Calculated properties

C50H48N6S2 in P-1 by r2SCAN+D3(BJ) (remark: doubtful: the cell isn't fully relaxed) => K0 9 GPa
Cu5La in F-43m by PET-OMAD-S (machine-learned potential) => K0 105 GPa
Mn8N in Fm-3m by DFT (PBEsol) (remark: doubtful) => K0 234 GPa
V2MoCoIr2Si3 in Amm2 by MACE-MPA-0 (machine-learned potential) => K0 242 GPa
CuPt5Si in P4/mmm by DFT (r2SCAN) => K0 231 GPa
SiSn in Pnnm by DFT (PBEsol) => K0 63 GPa
ZnNi3Hf4 in P4/mmm by DFT (PBEsol) => K0 152 GPa
IrBa2O4 in I4/mmm, in the Sr2IrO4 lattice by hybrid DFT (HSE06) => K0 216 GPa
Ag2Sb2MnSe6 in C2/m by DFT (r2SCAN) => K0 49 GPa
MoHf4 in R-3m by WC => K0 134 GPa
CaCoGe in P4/nmm, at 6 GPa by DFT (PBEsol) => K0 101 GPa
AgScTeSe in P2/m by PET-MAD-S 1.6 (machine-learned potential) => K0 55 GPa
Ca2MnS3 in P-3m1, on the lattice of Ca2MgS3 by MACE-MPA-0 (machine-learned potential) => K0 64 GPa
PbCu2MgSe4 in I-4 by PET-OMAD-S (machine-learned potential) => K0 54 GPa
Al7InN2P6 in Pmm2 by PET-OMAD-S (machine-learned potential) => K0 91 GPa
Ga2AlTi6N3 in C2/m by PET-MAD-S 1.6 (machine-learned potential) => K0 142 GPa
Fe3CoN4 in Pc by MACE-MPA-0 (machine-learned potential) => K0 84 GPa
W4TaZrNb2Si4 in Amm2 by PET-MAD-S 1.6 (machine-learned potential) => K0 207 GPa
CoRh4Si2 in R-3m by DFT (PBEsol) => K0 232 GPa
Sc3Pd2Cu in P-3m1 by DFT (PBEsol) => K0 115 GPa
Ba3SrCo2O9 in P-3m1 by PET-OMat-S (machine-learned potential) => K0 81 GPa
V3Cr2Al in P4/mmm by DFT (PBEsol) => K0 197 GPa
NbHf2Sb in Ama2 by PET-OMAD-S (machine-learned potential) => K0 125 GPa
MgCd5S5Se in Cm by PET-OMat-S+D3(BJ) (machine-learned potential) => K0 57 GPa
MgCd5S4Te2 in P3m1 by MACE-MPA-0 (machine-learned potential) => K0 42 GPa
Sc4Co2Sn5 in C2/m by MACE-MPA-0 (machine-learned potential) => K0 71 GPa
Ta in Fd-3m by DFT (PBEsol) => K0 209 GPa [experimental value: Ta (Im-3m): bulk modulus = 200 GPa]
AlScY2N4 in Cmmm by PET-OMAD-S (machine-learned potential) => K0 173 GPa
ZnCaGe2O6 in R-3 by rigid-ion Morse (force field) => K0 116 GPa
YAuCu4 in F-43m by DFT (r2SCAN) => K0 131 GPa
VS2H in R3m by HSE06+D3(BJ) => K0 74 GPa
In4LiY5 in P4/mmm by PET-OMat-S (machine-learned potential) => K0 50 GPa